Computed values

- CuNpS₂ (space group P2₁/c, no. 14): DFT-PBEsol largest on-site spin moment 3.806 μ_B
- AgCl₃Mg (space group P2₁/m, no. 11): DFT-r2SCAN E_form -1.5 eV atom⁻¹
- Co₈Ta₂TiW (space group P4̄m2, no. 115): EAM (force field) volume per atom 13 Å³ per atom
- Al₂Co₃W (space group P4/mmm, no. 123): DFT-HSE06 (remark: doubtful: it includes the strain energy of another functional's geometry) E_form -0.2 eV atom⁻¹
- Br₆C₂Zn (space group P2₁/c, no. 14), at 2 GPa: rVV10 calculated minimum vertical band gap 2.059 eV
- AlAuCuGa (space group F4̄3m, no. 216): HSEsol+SOC (remark: without LO-TO splitting) ω_max(Γ) 216 cm^-1
- SeV₃ (space group I4̄2m, no. 121): DFT-r2SCAN volume per atom 14 Å³ per atom
- ordered Hf₀.₂Zr₀.₈Zn (space group P4/mmm, no. 123), +1.6% uniaxial strain along [100], other dimensions held: OFR2 density of states within about 0.2 eV of the Fermi energy 0.290 states/eV per atom
- I-Cu₂S₄W (space group I4̄2m, no. 121): rev-vdW-DF2 elastic stiffness constant C33 26.32 GPa, elastic stiffness constant C44 12.12 GPa, Poisson's ratio from the Hill-averaged bulk and shear moduli 0.223
- Sn3Hg3Se5Te (space group P3m1): DFT (LDA) calculated VBM–CBM gap 0.0 eV
- S₂Sn (space group R3̄m, no. 166), +1.2% uniaxial strain along [1-100]: r²SCAN+D3(BJ) calculated minimum vertical band gap 1.545 eV; vs measured: unstrained S2Sn (P-3m1): smallest direct gap 2.88 eV (optical measurement)
- Pb2SeBr2 (space group R-3m), -2.4% uniaxial strain along [1-100]: rev-vdW-DF2 volume per atom 33 Å³ per atom
- CuIr₄Ni (space group P3m1, no. 156): PET-OMat-S (machine-learned potential) VRH shear modulus G 108.8 GPa, Hill-averaged Young's modulus 286.6 GPa, elastic stiffness constant C11 468.7 GPa, elastic stiffness constant C12 179.1 GPa, elastic stiffness constant C13 165.5 GPa, elastic stiffness constant C33 409.4 GPa
- Cd₂Hg₄S₃Se₃ (space group Cm, no. 8), -0.8% biaxial strain in the (100) plane: WC E(ε) − E(0) 0.394 meV/atom, average in-plane stress (tensile positive) -0.287 GPa
- C₁₂H₁₂Br₂Cl₂CuN₂ (space group P1̄, no. 2): rVV10 volume per atom 12 Å³ per atom; vs measured: volume 12.40 Å³/atom (111 K, diffraction)
- LaRu₂Si₂Sr (space group P4mm, no. 99): DFT-HSE06 (remark: without LO-TO splitting) ω_max(Γ) 373 cm^-1